MnP [P2₁3, cubic] by DFT (PBE) → volume 11.3 Å³ per atom [measured: MnP (Pnma): volume 12.34 Å³/atom (diffraction)]
Nb₇Zr₃C₃ [P4/mmm, tetragonal] by DFT (r2SCAN) → energy of formation -0.44 eV per atom